DFT results

* RbZnCrCl6 (#149): r2SCAN+U+rVV10 volume 27.2 Å³ per atom
* LaMnN2 (Pmmn): r2SCAN volume 13.4 Å³ per atom
* NiAl2S4 (#74): r2SCAN volume 17.5 Å³ per atom
* Hf3Ti2Al4 (#12): r2SCAN volume 18.2 Å³ per atom
* La4Ni3In16 (P4/mmm): r2SCAN volume 24.0 Å³ per atom
* Hf6Co5Ni (#71): r2SCAN volume 15.9 Å³ per atom
* Ba2Au6ZnGa (R-3m): r2SCAN volume 24.4 Å³ per atom
* Ca2InSn (#225): r2SCAN volume 28.4 Å³ per atom
* TlSrSBr (R3m): r2SCAN+rVV10 volume 31.9 Å³ per atom
* CsBiMgTe3 (#11): r2SCAN+rVV10 volume 39.9 Å³ per atom
* Y3Pt12Sb (P4/mmm): r2SCAN volume 17.0 Å³ per atom
* TmNiAl (#189): r2SCAN volume 17.3 Å³ per atom
* TlNpTaO6 (Imma): r2SCAN volume 17.2 Å³ per atom
* dititanium trioxide (Ti2O3) (#8): r2SCAN+U volume 11.0 Å³ per atom; vs experiment: Ti2O3 (R-3c): volume = 10.44 Å³/atom (diffraction)
* Ca2MgAg3 (#164): r2SCAN volume 22.8 Å³ per atom
* Rb3NaCo2Cl8 (P-3m1): r2SCAN+U+rVV10 volume 28.6 Å³ per atom